First-principles data

With hybrid DFT (HSE06), we obtain for monoclinic CsCoScF6 (C2/m, No. 12) a calculated band gap of 5.10 eV.
With r2SCAN+rVV10, we obtain for cubic Cs2CuScCl6 (Fm-3m, No. 225) a band centre from the valence band top (filled shells, Cl 3p) of -3.62 eV.
Calculations on triclinic Fe2H2Br7 (P1, No. 1) with hybrid DFT (HSE06) yield a calculated least direct gap of 2.43 eV.
Calculations on In2NbCl4F2 (C2/m) with r2SCAN+rVV10 yield a mean Bader charge (In) of 0.85 e, a mean Bader charge (Nb) of 2.40 e, a mean Bader charge (Cl) of -0.68 e and a mean Bader charge (F) of -0.70 e.
Calculations on Ca2ScTaO6 (P21/m) with DFT (r2SCAN) yield a formation energy of -3.48 eV per atom.
Calculations on rhombohedral CaMgAsI (R-3m, No. 166) with r2SCAN+rVV10 yield an energy above hull of 5 meV/atom, a cohesive energy of 3.53 eV/atom, a density of 3.78 g/cm³ and a formation energy with spin-orbit coupling of -1.391 eV/atom.
With r2SCAN shifted to the HSE06 gap, we obtain for Zn2Fe2OTe3 (P-4m2) a calculated onset above band gap of 0.24 eV, an onset of direct absorption at 10 per μm of 2.18 eV, a direct absorption at 589 nm of 8.4 per μm and an efficiency of an ideal solar cell 0.5 μm thick by direct absorption of 24.4 %.
With r2SCAN+U+rVV10, we obtain for KCu2PdBr8 (P-1) a mean Bader charge (K) of 0.88 e, a mean Bader charge (Cu) of 0.71 e, a mean Bader charge (Pd) of 0.63 e and a mean Bader charge (Br) of -0.37 e.
Calculations on trigonal Ni7Au2 (P-31m, No. 162) with DFT (r2SCAN) yield a colour CIELAB (L*) of 86, a colour CIELAB (a*) of 0.00, a colour CIELAB (b*) of 5 and a colour CIELAB (C*) of 5.
With r2SCAN+rVV10 shifted to the HSE06 gap, we obtain for trigonal NaBaTbCl6 (P-31c, No. 163) a refractive index at long wavelengths of 1.66, an electronic permittivity of 2.77, a refractive index at 589 nm of 1.69, a birefringence at long wavelengths of 0.006, a birefringence at 589 nm of 0.006 and a Abbe number of 43.
Calculations on monoclinic CaNbF6 (C2, No. 5) with hybrid DFT (HSE06) yield a sizes of the largest moments within atomic spheres (Nb) of 0.50 μB.
Calculations on Li3RaSb2 (C2/m) with r2SCAN+rVV10 yield a mean Bader basin volume (Li) of 4.2 Å³, a mean Bader basin volume (Ra) of 34.6 Å³ and a mean Bader basin volume (Sb) of 56.3 Å³.
With DFT (r2SCAN), we obtain for monoclinic La7Rh4Ir (Cm, No. 8) a mean Bader basin volume (La) of 25.1 Å³, a mean Bader basin volume (Rh) of 31.5 Å³ and a mean Bader basin volume (Ir) of 32.4 Å³.
Calculations on rhombohedral Ba3BiO6 (R-3, No. 148) with DFT (r2SCAN) yield a formation energy of -2.12 eV per atom.
Calculations on monoclinic Pt5Si (C2/m, No. 12) with DFT (r2SCAN) yield a shear modulus of 50.6 GPa, a Young's modulus of 140 GPa, a Poisson ratio of 0.38, a density of 18.3 g/cm³, a hydrostatic bulk modulus of 182 GPa and a universal anisotropy index of 1.9.
Calculations on monoclinic C11H11NO2 (P21/m, No. 11) with r2SCAN + spin-orbit coupling yield a valence spin splitting of 0.00 meV, a valence spin splitting coefficient α of 0.00 eV Å, a conduction spin splitting of 0.00 meV and a conduction spin splitting coefficient α of 0.00 eV Å.
With DFT (r2SCAN), we obtain for hexagonal CeZnGa (P63/mmc, No. 194) an interband ε2 (3 eV) of 9.3 and an interband ε2 (5 eV) of 11.
Calculations on triclinic C4H12O10Sr (P-1, No. 2) with r2SCAN+rVV10 yield a volume of 9.0 Å³ per atom. When it is measured, the volume is 9.45 Å³/atom (298 K, diffraction).
With DFT (r2SCAN), we obtain for trigonal LaNiIO6 (P312, No. 149) an electron mass (in the ab plane) of 1.1 m_e and an electron mass (along c) of 0.81 m_e.
With r2SCAN shifted to the HSE06 gap, we obtain for tetragonal SrEuCl2F2 (P4mm, No. 99) a refractive index at long wavelengths of 1.70, an electronic permittivity of 2.90, a refractive index at 589 nm of 1.73, a birefringence at long wavelengths of 0.027, a birefringence at 589 nm of 0.032 and a Abbe number of 38.
Calculations on ScHf3Co2 (Pmc21) with DFT (r2SCAN) yield a mean Bader charge (Sc) of 1.40 e, a mean Bader charge (Hf) of 1.05 e and a mean Bader charge (Co) of -2.28 e.
Calculations on monoclinic Ag2BiScSe4 (P2/m, No. 10) with DFT (r2SCAN) yield a formation energy of -0.77 eV per atom.
With DFT (r2SCAN), we obtain for tetragonal Cs2TcOF5 (I4mm, No. 107) a nearest neighbours (Tc–O) of 1.73 Å, a nearest neighbours (Tc–F) of 1.94 Å and a nearest neighbours (Cs–F) of 3.20 Å.
Calculations on PbHgTeO6 (P-31c) with DFT (r2SCAN) yield a calculated least direct gap with spin-orbit coupling of 0.30 eV.